Simulation summary

SevenNet-0 (machine-learned potential) gives In3GaAs2NSb (Cm) a formation enthalpy of 0.03 eV per atom.
HSE06 hybrid DFT predicts that Li2MgHgN2 (R3m) has a calculated lowest direct band-gap energy E_dir of 0.346 eV.
r2SCAN meta-GGA predicts that AcAg2BSe3S (P1) has a CBM effective mass of 0.51 mₑ.
PET-OMat-S (machine-learned potential) gives CuHf2As3 (P-4m2) (remark: without LO-TO splitting) a highest Γ-point phonon frequency of 196 cm-1.
r2SCAN meta-GGA gives CdHg2ZnTe4 (Pm) a CBM effective mass of 0.04 mₑ.
PET-MAD-S 1.6 (machine-learned potential) predicts that MgCd2AsClI2 (Pm) (keeping the MgZn2AsClI2 lattice) has a lowest Γ-point phonon frequency excluding acoustic modes (imaginary reported as negative) of 17.45 cm-1.
LAK predicts that AuIn2 (P4/mmm) has a formation enthalpy of -0.18 eV per atom. As measured, AuIn2 (Fm-3m) has a formation enthalpy of -0.26 eV/atom (298.15 K).
r2SCAN meta-GGA gives GaAl2As2Sb (Imm2) (+2.4% biaxial strain in the (010) plane) a volume per atom of 25.7 A^3/atom.
PET-OMAD-S (machine-learned potential) gives WRh (P4/nmm) a lowest Γ-point phonon frequency excluding acoustic modes (imaginary reported as negative) of 80.72 cm-1.
DFT (PBEsol) predicts that HfTiN2O (I4mm) has a lowest Γ-point phonon frequency excluding acoustic modes (imaginary reported as negative) of 174.4 cm-1, an average high-frequency dielectric constant of 7.435 and an orientationally averaged refractive index in the long-wavelength limit of 2.727.
DFT (PBEsol) gives Tb2B (R-3m) an isotropic aggregate VP of 2.510 km s⁻¹, a polycrystalline transverse sound velocity of 1.250 km s⁻¹ and a Debye characteristic temperature from elastic data of 146.2 K.
r2SCAN meta-GGA gives Mg2Hg3S5 (R-3m) a ρ of 6.811 g/cm^3, an average nearest-neighbor distance ⟨dNN⟩ of 2.685 Å, a unit-cell parameter a of 3.809 Å, a c-axis lattice parameter of 47.19 Å and an average distance from the Hg site to its 6 nearest neighbors of 2.749 Å.
HISS predicts that Sn4ZrS5Se5 (P3m1) has a calculated lowest direct band-gap energy E_dir of 1.845 eV.
PET-MAD-S 1.6 (machine-learned potential) gives Ga3AlBP5 (R3m) a lowest Γ-point phonon frequency excluding acoustic modes (imaginary reported as negative) of 64.68 cm-1.
r2SCAN meta-GGA predicts that CuGaSnTe4 (I-4) (keeping the CuAlSnTe4 lattice) (remark: without LO-TO splitting) has a highest Γ-point phonon frequency of 198 cm-1.
DFT (PBEsol) gives CdSnGeZnO4 (Pm) a direction-averaged hole mass mh (harmonic mean) of 0.561 mₑ, a Voigt–Reuss–Hill shear modulus of 32.24 GPa, a Young's modulus (Voigt–Reuss–Hill average) of 82.15 GPa, a maximum zone-centre phonon frequency ω_max of the modelled cell of 590.5 cm-1, a Poisson's ratio (Voigt–Reuss–Hill average) of 0.274 and an isotropic aggregate VP of 4.028 km s⁻¹.
DFT (PBEsol) gives Zr3CN2 (P-62m) (remark: without LO-TO splitting) a highest Γ-point phonon frequency of 531 cm-1.
r2SCAN meta-GGA predicts that Ta6AgSn (Pm-3) has a formation enthalpy of 0.13 eV per atom.
HSE06 hybrid DFT gives MgCd2S2Te (P3m1) ((0001) biaxial strain, ε = +3%) a calculated lowest direct band-gap energy E_dir of 1.175 eV, a total energy per atom referenced to zero strain of 13.36 meV per atom and an average in-plane stress (σxx + σyy)/2 (tensile > 0) of 2.501 GPa.
PET-OMat-S (machine-learned potential) predicts that SrGa2Te4 (Cccm) has a volume per atom of 34.3 A^3/atom. In the lab, it shows a volume of 32.54 Å³/atom (diffraction).
SevenNet-l3i5 (machine-learned potential) gives RuNiCuAl2 (I4mm) (ε_[110] = -1.2%, uniaxial) a total energy per atom referenced to zero strain of 1.196 meV per atom and a σ (uniaxial, tension positive) of -2.527 GPa.
DFT (PBEsol) gives Zn2SiGeN4 (Pc) an isotropic aggregate VP of 7.808 km s⁻¹, a polycrystalline transverse sound velocity of 4.410 km s⁻¹ and a Debye characteristic temperature from elastic data of 661.2 K.
PET-OMAD-S (machine-learned potential) gives MgY2ScN (P4/mmm) a lowest Γ-point phonon frequency excluding acoustic modes (imaginary reported as negative) of 127.4 cm-1.
DFT-LDA gives CdSn3Se4 (Pm-3m) an incompressibility of 64 GPa.